When ordered Zr0.5Ti0.5Si2 (#38) (+1% (001) biaxial strain) is calculated with DFT-PBEsol, the a is 3.644 Å, the b-axis lattice constant is 3.630 Å, the c-axis length is 13.91 Å, the ρ is 4.539 g/cm³, the mean nearest-neighbour distance is 2.547 Å and the shortest Si nearest-neighbour distance is 2.415 Å.
When beta′-AgZn (Pm-3m) (+1% uniaxial strain along [111]) is calculated with DFT-PBE, the a is 3.189 Å, the ρ is 8.875 g/cm³, the mean nearest-neighbour distance is 2.753 Å, the shortest Ag nearest-neighbour distance is 2.753 Å, the distance from Ag to its farthest first-shell neighbor is 2.785 Å and the average transverse strain is -0.278 %. Measurements on unstrained AgZn (β', CsCl type, Pm-3m) find a = 3.16 Å (298 K).
We ran DFT (LDA) on Mg3SeTe2 (P3m1) and found that its B0 is 42 GPa.
When Y2Sc3N5 (Immm) is calculated with PET-MAD-S 1.6 (machine-learned potential), the formation energy per atom is -2.1 eV/atom.
When CeOTe (F-43m) is calculated with SevenNet-0 (machine-learned potential), the formation energy per atom is -1.3 eV/atom.
We ran rev-vdW-DF2 on ordered W0.5Mo0.5Se2 (#187) and found that its effective mass of electrons is 0.53 m_0.
When BiNbO4 (Cmmm) is calculated with DFT-PBEsol, the lowest zone-centre optic mode frequency (negative when imaginary) is -185.1 cm^-1.
We ran MEAM (force field) on PtNi3 (#47) and found that its mean atomic volume is 12 Å³/atom.
We ran rSCAN on simple cubic Sb and found that its mean atomic volume is 29 Å³/atom. In experiments on it, the volume is 31.55 Å³/atom (diffraction).
We ran DFT (LDA) on ordered Mo0.5W0.5O3 (#123) (+1% (001) biaxial strain) (remark: without LO-TO splitting) and found that its top zone-centre optical mode is 981 cm^-1.
We ran DFT-PBE on ScInN2 (P4/mmm) and found that its a is 3.255 Å, its c-axis length is 4.659 Å, its ρ is 6.317 g/cm³ and its mean nearest-neighbour distance is 2.302 Å.
When Ga2Al2GeO8 (#8) (-1% strain applied along the [001] axis) is calculated with DFT-PBEsol, the E_strained − E_unstrained is 0.854 meV atom⁻¹ and the uniaxial tensile stress (negative in compression) is -2.417 GPa.
When ScBi2FeO6 (#146) (+2.25% (0001) biaxial strain) is calculated with PBEsol+U (remark: not the ground state), the net magnetization is 0.5 μB/atom.
When WFe (#65) (biaxially strained by -3.6% in the (001) plane, cell otherwise fixed) is calculated with DFT-PBEsol, the density of states within about 0.4 eV of the Fermi energy is 0.808 states/eV per atom, the largest on-site spin moment is 1.756 μ_B, the E_strained − E_unstrained is 81.60 meV atom⁻¹ and the mean biaxial stress (tension positive) is -29.59 GPa.
We ran PET-OMat-S (machine-learned potential) on fluorite CaF2 and found that its mean atomic volume is 14 Å³/atom. When it is measured, the volume is 13.59 Å³/atom (diffraction).
We ran PET-OMat-S (machine-learned potential) on cubic SrSnO3 (at a pressure of 7.5 GPa) and found that its mean atomic volume is 13 Å³/atom. Experimentally, SrSnO3 (Pnma) at ambient pressure has a volume of 13.07 Å³/atom (diffraction).
When gamma-GaSe (R3m) (+1.5% biaxial strain in the (0001) plane) is calculated with DFT (LDA), the calculated minimum vertical band gap is 0.203 eV. In experiments on unstrained GaSe (R3m), the band gap is 2.0 eV.
When Mn3IrN (#221) (-0.5% (001) biaxial strain) is calculated with LAK (remark: doubtful), the density of states within about 0.2 eV of the Fermi energy is 1.245 states/eV per atom.
When tetragonal SrC2 (+2% strain applied along the [001] axis) is calculated with DFT-PBEsol, the calculated minimum vertical band gap is 2.237 eV.
When IrPtCu9Al (#44) (-3% (001) biaxial strain) is calculated with DFT (LDA), the distance from Pt to its farthest first-shell neighbor is 2.610 Å and the strain component in the direction normal to (001) is 4.561 %.
When Ag (#166) is calculated with r2SCAN+D3(BJ), the density of states within about 0.2 eV of the Fermi energy is 0.266 states/eV per atom and the mean carrier speed at the Fermi energy is 13.79 10⁵ m/s.
When AgAlSb4O12 (#10) is calculated with SevenNet-l3i5 (machine-learned potential), the mean atomic volume is 12 Å³/atom.
We ran DFT-r2SCAN on TiMoN2 (#174) (-0.8% (0001) biaxial strain) and found that its calculated band gap Eg is 0.0 eV.
We ran DFT-PBEsol on ordered In0.75Al0.25As (#160) (+1.5% (0001) biaxial strain) and found that its E_strained − E_unstrained is 4.573 meV atom⁻¹ and its mean biaxial stress (tension positive) is 1.747 GPa.